Simulation summary

Calculations on ordered Al0.5Ga0.5P [P3m1] (-1% biaxial strain in the (0001) plane) with GFN1-xTB (tight binding) yield a volume of 22 Å³/atom.
Calculations on CuGaSSe [P3m1] with PET-OMat-S (machine-learned potential) yield a volume of 21 Å³/atom.
With PBE+D3, we obtain for 6H-SiC a shear modulus (Hill average) of 187.6 GPa, a Young's modulus (Hill average) of 437.8 GPa, an elastic constant C11 of 492.9 GPa, an elastic constant C12 of 110.6 GPa and an elastic constant C13 of 56.26 GPa. Measurements on SiC (P63mc) find a shear modulus of 183 GPa (α (mainly 6H), ceramic, pressureless sintered with B, residual graphite, density 3.163 g/cm3, ultrasonic wave speeds), a Young's modulus of 442 GPa (6H, ceramic, 298 K, hot-pressed SiC-N grade, minor sintering additives, about 0.6 wt% O), a C11 of 500 GPa (6H, 300 K, ultrasonic resonance), a C12 of 111 GPa (6-layer polytype, single crystal, 300 K) and a C13 of 52 GPa (6-layer polytype, single crystal, 300 K).
With PET-OMat-S (machine-learned potential), we obtain for In2NP [P3m1] a volume of 21 Å³/atom.